Calculated properties

Calculations on Zr2MnB10 [Pbam, no. 55] with DFT (PBE) yield an a of 5.417 Å, a lattice constant b of 11.42 Å and a c lattice constant of 4.115 Å.
Calculations on orthorhombic FeS2 with DFT (PBEsol) yield an a of 4.367 Å, a lattice constant b of 5.333 Å, a c lattice constant of 3.344 Å, a D_calc of 5.115 g/cc and an average nearest-neighbor distance of 2.192 Å. Measurements on FeS2 (Pnnm) find a = 4.447, b = 5.429, c = 3.385 Å (marcasite, single crystal, 160 K, Pnnm setting, single-crystal X-ray diffraction, on the paper's own axes) and a density of 4.9 g/cm³ (marcasite, specific gravity).
With PBE+U, we obtain for BaSr2Cr2O7 [I4/mmm, no. 139] an a of 3.880 Å and a c lattice constant of 20.91 Å.
With DFT (PBEsol), we obtain for AuSn2 [I4/mmm, no. 139] (-3.6% (001) biaxial strain) an a of 3.146 Å, a c lattice constant of 13.54 Å, a D_calc of 10.77 g/cc, an average nearest-neighbor distance of 2.989 Å, a minimum distance from Au to its nearest neighbors of 2.989 Å and a maximum first-shell Au–neighbour separation r_max of 3.146 Å. In experiments on unstrained AuSn2 (ε, orthorhombic, Pbca), the density is 10.07 g/cm³.
Calculations on InTaN2O [C2/m, no. 12] (at a pressure of 12 GPa) with DFT (PBEsol) yield an a of 7.604 Å, a lattice constant b of 7.716 Å, a c lattice constant of 5.310 Å, a D_calc of 9.822 g/cc and an average nearest-neighbor distance of 2.029 Å.
Calculations on In4AlPAs4 [Cm] (-2% biaxial strain in the (010) plane) with r2SCAN meta-GGA yield an a of 13.74 Å, a lattice constant b of 4.278 Å, a c lattice constant of 10.15 Å, a D_calc of 5.225 g/cc, an average nearest-neighbor distance of 2.522 Å and a minimum distance from As to its nearest neighbors of 2.428 Å.
With DFT (PBE), we obtain for ordered Hf0.5Zr0.5AsP [Pm, no. 6] (-1.2% uniaxial deformation along [100]) an a of 6.597 Å, a lattice constant b of 3.624 Å, a c lattice constant of 8.946 Å, a D_calc of 7.478 g/cc, an average nearest-neighbor distance of 2.644 Å and a minimum distance from As to its nearest neighbors of 2.561 Å.
With DFT (PBEsol), we obtain for CeOS [F-43m, no. 216] an a of 6.016 Å, a D_calc of 5.741 g/cc and an average nearest-neighbor distance of 2.605 Å.
Calculations on Mo4Te3 [R-3m] with DFT (PBE) yield an a of 3.307 Å, a c lattice constant of 44.50 Å, a D_calc of 9.061 g/cc, an average nearest-neighbor distance of 2.670 Å, a minimum distance from Te to its nearest neighbors of 2.718 Å and a maximum first-shell Te–neighbour separation r_max of 3.307 Å.
With DFT (PBE), we obtain for W5Mo2 [I4/mmm, no. 139] an a of 3.179 Å, a c lattice constant of 22.25 Å, a D_calc of 16.41 g/cc, an average nearest-neighbor distance of 2.751 Å, a minimum distance from W to its nearest neighbors of 2.749 Å and a maximum first-shell W–neighbour separation r_max of 2.758 Å.
Calculations on ZrTa3Si4 [Pmm2] (at 4 GPa) with DFT-LDA yield an a of 3.387 Å, a lattice constant b of 7.769 Å, a c lattice constant of 4.724 Å, a D_calc of 9.973 g/cc, an average nearest-neighbor distance of 2.607 Å and a minimum distance from Si to its nearest neighbors of 2.589 Å.
Calculations on Fe3Co5 [Pmm2, no. 25] (-0.8% (010) biaxial strain) with DFT (PBEsol) (remark: doubtful) yield an a of 2.418 Å, a lattice constant b of 7.873 Å, a c lattice constant of 4.191 Å, a D_calc of 9.620 g/cc, an average nearest-neighbor distance of 2.401 Å and a minimum distance from Co to its nearest neighbors of 2.391 Å.